Computed values

ClFe2La2 (P63/mmc) by DFT (r2SCAN) → cell volume per atom 24.3 Å³ per atom
C2CoEu (Amm2) by DFT (r2SCAN) → cell volume per atom 13.0 Å³ per atom
CrF3 (I4132) by r²SCAN+U+rVV10 → cell volume per atom 18.0 Å³ per atom
BaBi2Cs2Sr (Pmn21) by r²SCAN+rVV10 → cell volume per atom 47.4 Å³ per atom
KN3 (P4/mmm) by r²SCAN+rVV10 → cell volume per atom 16.7 Å³ per atom [lab value: KN3 (I4/mcm): volume = 16.62 Å³/atom (diffraction)]
Cr3GaS6 (Imm2) by DFT (r2SCAN) → cell volume per atom 18.6 Å³ per atom
AgBiCs2 (Cmcm) by r²SCAN+rVV10 → cell volume per atom 40.8 Å³ per atom
MoFeAl4 (P6422) by DFT (r2SCAN) → cell volume per atom 14.4 Å³ per atom
I6MnTi2 (P-31m) by r²SCAN+U+rVV10 → cell volume per atom 34.3 Å³ per atom
KCuSc2S4 (Cmcm) by DFT (r2SCAN) → cell volume per atom 20.2 Å³ per atom
Bi3I3S2Se (P63cm) by r²SCAN+D4 → cell volume per atom 34.1 Å³ per atom
Ca3Mn2N2F4 (Immm) by DFT (r2SCAN) → cell volume per atom 13.6 Å³ per atom
Na3Lu2Nb3O12 (Ia-3d) by hybrid DFT (HSE06) → cell volume per atom 14.8 Å³ per atom
AsBaNa (P-62m) by DFT (PBE) → cell volume per atom 30.7 Å³ per atom
CuLaMgS3 (Cmcm) by r²SCAN+rVV10 → cell volume per atom 19.1 Å³ per atom
Li7Sn (R-3m) by DFT (PBE) → cell volume per atom 18.6 Å³ per atom
Ge2O5Sr (Cmce) by hybrid DFT (HSE06) → cell volume per atom 11.5 Å³ per atom
α-MnO2 by r²SCAN+rVV10 → cell volume per atom 11.0 Å³ per atom [lab value: volume = 11.43 Å³/atom (diffraction)]
AgO3Ta (R-3) by DFT (PBEsol) → cell volume per atom 13.3 Å³ per atom [lab value: AgO3Ta (R3c): volume = 12.10 Å³/atom (diffraction)]
Co3Si8Y2 (I4mm) by DFT (r2SCAN) → cell volume per atom 14.8 Å³ per atom
O2PbTl2 (Cmcm) by r²SCAN+rVV10 → cell volume per atom 22.3 Å³ per atom
PW (P-6m2) by DFT (PBE) → cell volume per atom 14.6 Å³ per atom [lab value: PW (Pnma): volume = 14.39 Å³/atom (diffraction)]
AgCl4Ni (P2/m) by r²SCAN+rVV10 → cell volume per atom 21.4 Å³ per atom
Cu2Li3N2Na (Pmm2) by hybrid DFT (HSE06) → cell volume per atom 13.0 Å³ per atom